{"compound": "chalcopyrite silver aluminum telluride", "system": "+1.6% (001) biaxial strain, out-of-plane dimension fixed", "method": "PBE", "⟨dNN⟩ [Å]": 2.725, "shortest Te–neighbor distance in the first coordination shell [Å]": 2.684, "first-shell Te bond distance (max.) [Å]": 2.850}
{"compound": "ordered AlAs0.5Sb0.5", "space_group": "No. 115", "method": "PET-OMat-S (machine-learned potential)", "formation energy [eV atom⁻¹]": -0.28}
{"compound": "Al2GaAs3", "space_group": "No. 156", "system": "+0.8% uniaxial strain parallel to [1-100]", "method": "GFN1-xTB (tight binding)", "strain energy per atom [meV per atom]": 0.346, "axial stress under uniaxial loading (tensile positive) [GPa]": 0.622}
{"compound": "2H-silicon carbide", "space_group": "No. 186", "system": "initial structure: wurtzite", "observed": "SiC (β, cubic, F-43m): formation enthalpy = -65.3 kJ/mol, or -0.338 eV/atom (298 K)", "method": "WC", "formation energy [eV atom⁻¹]": -0.25}
{"compound": "TiZrBa2O6", "space_group": "No. 123", "method": "optB88-vdW", "effective mass of electrons [m_e]": 0.66}
{"compound": "titanium(III) oxychloride", "system": "isolated sheet, under an in-plane biaxial strain of -1.2%", "method": "PBEsol", "average DOS within approximately ±0.2 eV of the Fermi level [states/eV per atom]": 0.476, "strain energy per atom [meV per atom]": 3.433, "average in-plane stress (tensile positive) [N/m]": -1.834}
{"compound": "L12 PdFe3", "system": "FM spin arrangement", "method": "PBEsol", "magnetic moment [Bohr magnetons per atom]": 2.07}
{"compound": "VKSe2", "space_group": "No. 15", "method": "PBEsol", "average DOS within approximately ±0.2 eV of the Fermi level [states/eV per atom]": 0.650}
{"compound": "H4MnO2Br2", "space_group": "C2/m", "system": "+3% uniaxial strain along [010]", "method": "r2SCAN", "remark": "not the ground state; doubtful", "effective mass of electrons [m_e]": 1.93}
{"compound": "rhombohedral germanium telluride", "system": "under biaxial strain of -1.5% in the (11-20) plane", "method": "SevenNet-0 (machine-learned potential)", "strain energy per atom [meV per atom]": 2.312, "average in-plane stress (σxx + σyy)/2 (tensile > 0) [GPa]": -0.909}
{"compound": "tetragonal WO3", "space_group": "P4/ncc", "observed": "volume = 13.74 Å³/atom (diffraction)", "method": "PBE", "cell volume per atom [Å3/atom]": 14.2}
{"compound": "CdNiLu4", "space_group": "No. 216", "method": "SevenNet-0 (machine-learned potential)", "formation energy [eV atom⁻¹]": -0.33}
{"compound": "ZnMn3Te4", "space_group": "No. 215", "method": "PET-OMat-S (machine-learned potential)", "lowest zone-center optical phonon frequency (negative if imaginary) [1/cm]": 49.87}
{"compound": "CdK2SiSe4", "space_group": "No. 82", "system": "+1% uniaxial strain parallel to [110]", "method": "PBE", "remark": "without LO-TO splitting", "highest-frequency Γ mode without LO–TO splitting [1/cm]": 394}
{"compound": "Au3Co3Fe2", "space_group": "No. 47", "method": "PBE", "first-shell Fe bond distance (max.) [Å]": 2.809}
{"compound": "BePd", "space_group": "Pm-3m", "system": "on the lattice of BeCo", "method": "PBEsol", "average DOS within approximately ±0.2 eV of the Fermi level [states/eV per atom]": 0.261, "average Fermi velocity [10⁵ m/s]": 6.852, "directionally averaged bare plasma frequency [eV]": 7.770, "ρ × λ (directional average) [10⁻¹⁶ Ω m²]": 8.741}
{"compound": "6H-zinc selenide", "space_group": "No. 186", "system": "initial symmetry P63mc", "observed": "ZnSe (F-43m): shear modulus = 28.5 GPa (polycrystal), Young's modulus = 70.3 GPa (polycrystal, CVD)", "method": "Stillinger-Weber (force field)", "modulus of rigidity (Hill average) [GPa]": 27.04, "modulus of elasticity (Hill average) [GPa]": 70.91, "single-crystal elastic constant C11 [GPa]": 100.3, "single-crystal elastic constant C12 [GPa]": 45.44, "single-crystal elastic constant C13 [GPa]": 42.39, "single-crystal elastic constant C33 [GPa]": 103.2}
{"compound": "Fe3CoS2Se2", "space_group": "Pm", "method": "PBE", "average DOS within approximately ±0.2 eV of the Fermi level [states/eV per atom]": 0.755}
{"compound": "Cu2NiPt", "space_group": "No. 160", "system": "under biaxial strain of +1% in the (10-10) plane", "method": "MACE-MPA-0 (machine-learned potential)", "strain energy per atom [meV per atom]": 2.204, "average in-plane stress (σxx + σyy)/2 (tensile > 0) [GPa]": 2.696}
{"compound": "cadmium selenide", "space_group": "No. 152", "observed": "CdSe (P63mc): volume = 28.05 Å³/atom (diffraction)", "method": "LDA", "cell volume per atom [Å3/atom]": 23.6}
{"compound": "Zn2MgS3", "space_group": "No. 156", "method": "HSE06@PBE", "calculated smallest valence-to-conduction band gap at the same k-point [eV]": 3.669}
{"compound": "HfNi5", "space_group": "F-43m", "system": "+3% shear strain between [110] and [001]", "method": "PBE", "remark": "doubtful: the k-mesh, or the interpolation on it, may be too coarse", "average DOS within approximately ±0.2 eV of the Fermi level [states/eV per atom]": 1.090}
{"compound": "Cu2CN2", "space_group": "No. 139", "system": "-2.25% (100) biaxial strain, out-of-plane dimension fixed", "method": "MACE-MPA-0 (machine-learned potential)", "lowest zone-center optical phonon frequency (negative if imaginary) [1/cm]": -138.1}
{"compound": "TiW3S4Te4", "space_group": "No. 6", "method": "vdW-DF-C09", "remark": "doubtful: it includes the strain energy of another functional's geometry", "formation energy [eV atom⁻¹]": -0.57}